DFT results

## Co₂CuSrF₈ (#65)
r2SCAN+rVV10 results
magnetic moment per atom: 0.6 μB per atom

## Cu2HgGeSTe3 (Cm), (010) surface, 12.7 Å film
PBEsol results
ionization energy: 5.0 eV

## Y3Co2Al9 (C2/m), neutral Co-on-Y antisite (17-fold site), 28-atom cell, from the pure elements
TM results
remark: doubtful: it includes the strain energy of another functional's geometry
energy of formation: 3.4 eV

## Ca2ScMoO6 (C2/m)
r2SCAN-L results
D(E) averaged from about 0.4 eV below to about 0.4 eV above E_F: 0.293 states/eV per atom
spin polarization near E_F: 87.04 %
maximum spin magnetic moment on a single atom: 0.829 μ_B

## InAg₂Au₃ (#187), neutral V_In, calculated in a cell of 24 atoms
HSE06 results
remark: doubtful
D(E) averaged from about 0.4 eV below to about 0.4 eV above E_F: 0.282 states/eV per atom

## Sn₂MnHf₆ (#189), Bi_Sn, substituted fraction x = 1/6
r2SCAN results
D(E) averaged from about 0.4 eV below to about 0.4 eV above E_F: 0.823 states/eV per atom

## GaBNP (#156), neutral B_Ga, 36 atoms per supercell, pure elements as reference
SevenNet-0 (machine-learned potential) results
energy of formation: -0.1 eV

## Sn₂CdMg₃O₈ (#44), Cl_O (next to 1 Cd, 2 Mg and 1 Sn), substituted fraction x = 1/16
PBEsol+D3 results
remark: doubtful: it includes the strain energy of another functional's geometry
substitutional energy: 2.4 eV

## Cu₂Ba₃Cs₂Sb₂S₁₀ (#2), Br_S (site 1 of 5), substituted fraction x = 1/20
r2SCAN+D3(BJ) results
computed widest band gap in the vicinity of the Fermi level: 0.708 eV
computed E_LUMO − E_HOMO: 0.708 eV

## 2H-AlCuO₂, Li_Cu, substituted fraction x = 1/8
PET-OMat-S (machine-learned potential) results
substitutional energy: -1.9 eV

## Al₂Zn₂Y (#139), neutral Neᵢ, calculated in a cell of 25 atoms
HSE06 results
D(E) averaged from about 0.4 eV below to about 0.4 eV above E_F: 0.219 states/eV per atom

## Sb4Se3 (R-3m), neutral O interstitial, 28-atom cell
r2SCAN+D3(BJ) results
maximum host-atom displacement: 0.472 Å

## CoSnMgF₆ (#149)
PBEsol results
compression modulus: 75 GPa

## RhRuSr₂Ge₂ (#115), neutral V_Sr, calculated in a cell of 24 atoms
PBEsol results
D(E) averaged from about 0.4 eV below to about 0.4 eV above E_F: 0.469 states/eV per atom

## V₂Ti₃C₅ (#12)
TASK results
D(E) averaged from about 0.4 eV below to about 0.4 eV above E_F: 0.323 states/eV per atom

## TaLaN₂O (#11), (010) face, slab thickness = 7.8 Å
r2SCAN results
EA: 1.6 eV

## Cu₂PdHf₂ (#127), (100) face, slab thickness = 6.8 Å
HSE06 results
computed band gap: 0.0 eV

## Nb9Mo7 (Pm-3m), Ta substituting for Nb (next to 8 Nb), 1 in 18
r2SCAN results
D(E) averaged from about 0.4 eV below to about 0.4 eV above E_F: 0.751 states/eV per atom

## GaZnPdRh (#99), neutral Rh_Ga, 32 atoms per supercell, pure elements as reference
r2SCAN+D3(BJ)-ATM results
energy of formation: 1.6 eV

## CoIrSi (#129), Ag_Ir, substituted fraction x = 1/8
r2SCAN results
a-axis length: 3.553 Å
unit-cell parameter c: 5.844 Å
avg. dopant–NN distance (9 neighbors): 2.665 Å
relative change in volume per atom: 1.071 %

## SiGe₃C₄ (#8)
r2SCAN results
mass per unit volume: 5.300 g cm⁻³
nearest-neighbor distance averaged over all atoms: 1.929 Å
a-axis length: 31.83 Å
unit-cell edge length b: 3.191 Å
unit-cell parameter c: 5.525 Å
cell angle beta (conventional cell): 99.99 degrees

## YGe2NbO6 (Amm2), (010) surface, 12.4 Å film
r2SCAN+D3(BJ)-ATM results
ionization energy: 6.3 eV

## La4Ni3Pt3Mn2Si8 (C2)
N12 results
magnetic moment per atom: 0.2 μB per atom

## CsPo (#194), (112̄0) face, slab thickness = 9.3 Å
r2SCAN results
computed band gap: 0.0 eV

## BaBrI (#189)
HSE06 results
harmonic average of the effective mass of holes over crystal directions: 0.870 m0

## Fe₂P (#62), (001) face, slab thickness = 12.9 Å
PBEsol+DMFT results
max. long-lived d moment (PM state): 1.957 μ_B
maximum equal-time d-shell moment: 2.371 μ_B

## Ge₈SeS₃Te₄, two-dimensional structure
PET-MAD-S 1.6 (machine-learned potential) results
remark: doubtful: it relaxed to a cell whose proportions differ from the given one's by over 8%
formation energy: 0.0 eV/atom

## NbRbI₆ (#148)
HSE06 results
remark: doubtful: it includes the strain energy of another functional's geometry
formation energy: -0.8 eV/atom

## Pd₂PtHf (#139), (100) face, slab thickness = 5.9 Å
r2SCAN results
vacuum work function: 4.3 eV

## Bi5SbS2Te7 (Cm), sheet, 2 layers
r2SCAN+D3(BJ) results
ionization energy: 5.4 eV

## 1T-ZrTe₂ (#164), K_Zr, substituted fraction x = 1/9
SevenNet-l3i5 (machine-learned potential) results
remark: doubtful: it includes the strain energy of another functional's geometry
substitutional energy: 2.3 eV

## NiC2O4 (P21/c)
r2SCAN results
remark: not the ground state
a-axis length: 5.293 Å
unit-cell edge length b: 4.966 Å
unit-cell parameter c: 5.995 Å
experiment: b = 5.168 Å (X-ray powder diffraction refinement, on the paper's own axes)